Simulation summary

When Al₂Fe₃Si₄ in Cmcm, no. 63 is calculated with r2SCANh, the site-resolved spin magnetic moment of Fe is 0.00 μB.
We ran rev-vdW-DF2 on iron(II) orthogermanate in Fd-3m, no. 227 and found that its site-resolved spin magnetic moment of Fe is 3.40 μB. In the lab, it shows an ordered moment of 3 μB (for Fe, give or take 0.1, in a non-coplanar order with six propagation vectors, by neutron diffraction, on a single crystal).
We ran revTPSS on FeGe(OH)6 in P1 and found that its site-resolved spin magnetic moment of Fe is 3.42 μB.
We ran r2SCAN+D3 on Fe2SiO4 in Pnma (remark: D3 may have made this false) and found that its site-resolved spin magnetic moment of Fe is 3.42 μB. In experiments on it, the ordered moment is 3.88 μB (fayalite, for Fe, 10 K, M1 site, canted, neutron diffraction).
We ran BLYP on SrM in P6₃/mmc, no. 194 and found that its site-resolved spin magnetic moment of Fe is 3.40 μB and its site-resolved spin magnetic moment of O is 0.39 μB.
We ran B3LYP on kamiokite (Mo₃Fe₂O₈) and found that its site-resolved spin magnetic moment of Fe is 3.44 μB and its site-resolved spin magnetic moment of Mo is 0.01 μB. As measured, Mo3Fe2O8 (P63mc) has an ordered moment of 4.6 μB (for Fe, 4.2 K, neutron powder diffraction).
When cubic iron monogermanide is calculated with B3LYP, the site-resolved spin magnetic moment of Fe is 2.75 μB. Measurements on it find an ordered moment of 1 μB (for Fe).
When Al₂Fe₃Si₃O₁₂ in Ia-3d, no. 230 is calculated with r2SCAN meta-GGA, the site-resolved spin magnetic moment of Fe is 3.53 μB.
When FeOCl in Pmmn is calculated with r2SCAN+rVV10, the site-resolved spin magnetic moment of Fe is 3.73 μB.
We ran vdW-DF-cx on tetragonal FeTe in P4/nmm and found that its site-resolved spin magnetic moment of Fe is 2.09 μB. When FeTe (P4/nmm) is measured, the ordered moment is 2 μB (for Fe, approximate value, slight excess Fe, neutron diffraction).
We ran AM05 on alpha-iron sesquioxide in R-3c, no. 167 and found that its site-resolved spin magnetic moment of Fe is 3.13 μB. In experiments on it, the ordered moment is 5 μB (α, corundum, for Fe, approximate, neutron diffraction).
We ran BEEF-vdW on filled skutterudite Fe₄LaSb₁₂ and found that its site-resolved spin magnetic moment of Fe is 0.39 μB.